Simulation summary

compound, symmetry, system, lab value, theory, remark, result
TaPtGa, P6₃/mmc, -, -, r2SCAN, -, E_form -0.6 eV per atom
TlSbSeS, P-1, -, -, r2SCAN+rVV10, -, modulus of rigidity 10 GPa; E 26 GPa
Ag₂Cd₃SiSe₆, Cc, -, -, r2SCAN+rVV10, -, bulk modulus B 44 GPa
Hf₃InN, Cmcm, -, -, r2SCAN, -, E_form -1.0 eV per atom
pyrochlore La2Ti2O7, Fd-3m, -, -, r2SCAN, -, ε_∞ 5.59; minimum optical phonon frequency at q = 0 -100 cm^-1; max. Gamma-point phonon frequency (incl. LO/TO splitting) 716 cm^-1
TiV₂Cl₆, P-31m, -, -, r2SCAN+U+rVV10, -, atomic volume 22 Å^3/atom
B1 aluminium nitride, -, -, "AlN (P63mc): shear modulus = 137 GPa (ceramic, 298 K); AlN (hexagonal, P63mc): Young's modulus = 350 GPa (ceramic)", r2SCAN, -, modulus of rigidity 240 GPa; E 558 GPa
W₄Cu₂Ga₇Al₂Ge, P-42m, -, -, r2SCAN, -, D_calc 10.60 g cm⁻³; energy relative to competing phases 97 meV per atom; cohesive energy 4.43 eV per atom; D(E_F) 0.17 per eV per atom
Na₃HTe, Pm-3m, -, -, r2SCAN, -, atomic volume 21 Å^3/atom
ruthenium diboride, R-3m, -, -, optB86b-vdW, -, E_form -0.2 eV per atom
BeGeF6, R-3, -, -, HSE06, -, calculated VBM–CBM gap 8.6 eV
CsPbSb, P6₃mc, "temperature: 600, bands: hse06, carriers: holes, doping: 19", -, r2SCAN's bands fitted to HSE06's (with spin-orbit coupling), -, E_g of the adopted band structure in HSE06 with spin-orbit interaction 0.31 eV
KBa₃Bi₂In₂O₁₂, R-3m, -, -, "r2SCAN, from the Fermi surface", -, average plasma frequency ω_p 1.20 eV
BaOsIrP₂, I-4m2, -, -, r2SCAN, -, E_form -0.9 eV per atom
actinium phosphide, Fm-3m, "temperature: 900, bands: hse06, carriers: electrons, doping: 19", -, phonons at Γ and the response to a field (r2SCAN), -, static dielectric constant used in AMSET 45.0; effective polar optical phonon energy ħω_po 32 meV
Na₂PdC₂, P-3m1, -, -, vdW-DF-cx, -, atomic volume 18 Å^3/atom
zinc-blende ZnTe, -, -, thermal conductivity = 18 W/(m K) (300 K), r2SCAN+rVV10, -, "κ_lat along the a axis at 300 K from the phonon Boltzmann equation in r2SCAN 20.38 W m-1 K-1; κ_lat,b (300 K, BTE, r2SCAN) 20.38 W m-1 K-1; lattice thermal conductivity along the c axis at 300 K (BTE, r2SCAN) 20.38 W m-1 K-1; Λ_50 at 300 K (phonon BTE, r2SCAN) 454.7 nm; isotopically pure average lattice thermal conductivity at 300 K (r2SCAN, BTE) 21.30 W m-1 K-1; r2SCAN BTE 4ph share of heat-carrying phonon scattering at T = 300 K 27.0 %"
YCuZnAs₂, P3m1, (01-11)-oriented surface, -, r2SCAN, -, surface formation energy 0.6 J m⁻²
Zr₃Al₂, P4₂/mnm, spin-orbit: if heavy, -, r2SCAN with the coupling to phonons, -, Sommerfeld constant from r2SCAN with any spin-orbit coupling correction included 27.81 mJ/(mol K²)
ruthenium monoarsenide, P6₃/mmc, (10-12)-oriented surface, -, r2SCAN, perhaps lowered by a distortion, surface formation energy 0.9 J m⁻²
TlBi₃, Im-3m, -, -, G₀W₀@r2SCAN, -, "excited-electron lifetime at 2 eV from one-shot GW 6.2 fs; electron inelastic mean free path λ at 2 eV in the G0W0 approximation 8.2 nm; electron inelastic mean free path λ at 5 eV in the G0W0 approximation 2.5 nm; G0W0 hole lifetime at 2 eV 4.3 fs; hole λ_inel (2 eV, G₀W₀) 4.4 nm"
ScTa₃O₆, P6₃22, temperature: 300, -, HSE06, -, "κ_L along the highest-κ_L direction (BTE, HSE06, 300 K) 47.28 W m-1 K-1; mean lattice contribution to the thermal conductivity at 300 K with all elements monoisotopic (Boltzmann equation, HSE06) 34.54 W m-1 K-1; HSE06-BTE ratio of four-phonon to total scattering for heat-conducting modes at T = 300 K 2.8 %; mean free path above which phonons carry half of the heat at 300 K (Boltzmann transport, HSE06) 92.6 nm; phonon thermal conductivity along a at 300 K from the BTE with HSE06 force constants 47.28 W m-1 K-1; lattice thermal conductivity along the b axis at 300 K from the Boltzmann transport equation with HSE06 47.28 W m-1 K-1"
Sc₂SnS₅, Imm2, -, -, r2SCAN, -, bulk modulus B 50 GPa
CuZnS2, R3m, -, -, r2SCAN, -, lowest of the three principal plasma energies 0.11 eV; second-highest principal plasma energy divided by the highest 1; solar absorptivity of a planar surface 75 %; visible light transmittance of a film 10 nm thick 85 %; localised surface plasmon Q factor (−ε_1/ε_2) for 633 nm light 0.00; R at 633 nm 14 %